First-principles data

OsO2 [C2/m]
functional: PBEsol
average volume per atom: 10.3 Å3/atom
measured: OsO2 (P42/mnm): volume = 10.75 Å³/atom (diffraction)

KBaSb [F-43m]
functional: r2SCAN
magnetic moment per atom: 0.00 Bohr magnetons per atom

Rb2HfS3 [C2/m]
functional: r2SCAN
theoretical density: 4.52 g/cm³
E_compound − E_competing phases: 76 meV per atom
cohesive energy per atom: 4.45 eV atom⁻¹

CsCuZrSe3 [Cmcm]
functional: HSE06
computed direct band gap: 1.08 eV
theoretical density: 5.34 g/cm³
E_compound − E_competing phases: -66 meV per atom

CuHf4N3 (copper hafnium nitride) [R-3m]
functional: r2SCAN
computed bandgap energy: 0.00 eV

K2CoH7 (potassium cobalt hydride) [P3m1]
functional: r2SCAN
theoretical density: 2.03 g/cm³
E_compound − E_competing phases: 31 meV per atom
cohesive energy per atom: 2.47 eV atom⁻¹

Sr(OH)2·H2O [Pm], compare: structure
functional: PBE against the same structure
ΔE_PBE relative to the trial's reported lower-energy structure: 20 meV per atom

KPbNbTcO6 [Ima2]
functional: r2SCAN+rVV10
formation energy from the elements: -2.09 eV atom⁻¹

Cs3VCO8 [Cm]
functional: PBE
formation energy from the elements: -1.68 eV atom⁻¹

VRu3H3 [P3m1]
functional: r2SCAN
theoretical density: 10.00 g/cm³
E_compound − E_competing phases: 56 meV per atom
cohesive energy per atom: 4.43 eV atom⁻¹
electronic density of states at the Fermi level N(E_F): 0.49 per eV per atom

TlLuSCl2 [Pnma]
functional: HSE06
computed direct band gap: 3.94 eV

YAlF6 (yttrium aluminum fluoride) [Fm-3m]
functional: PBE0
computed direct band gap: 10.34 eV
theoretical density: 3.04 g/cm³
E_compound − E_competing phases: -5 meV per atom

Zr2Cu intermetallic [I4/mmm]
functional: the RPA on formation and cohesion (on PBEsol's orbitals)
remark: from hcp Zr
compound formation energy from RPA total energies: -0.15 eV atom⁻¹
measured: formation enthalpy = -33 kJ/mol, or -0.114 eV per atom (by calorimetry)

Y2ScH3Te3 [P-62m]
functional: an optimally tuned hybrid with spin-orbit coupling
computed bandgap energy: 1.88 eV

CaLaNiSi2 (calcium lanthanum nickel silicide) [C2/m]
functional: r2SCAN
theoretical density: 4.67 g/cm³
cohesive energy per atom: 4.65 eV atom⁻¹
electronic density of states at the Fermi level N(E_F): 0.52 per eV per atom

SrZn2N2 (strontium zinc nitride) [P-3m1]
functional: HSE06 with spin-orbit coupling
ΔE_g (smallest vertical gap minus band gap, HSE06 with SOC): 0.00 eV
SOC-induced band gap narrowing (HSE06): 0.00 eV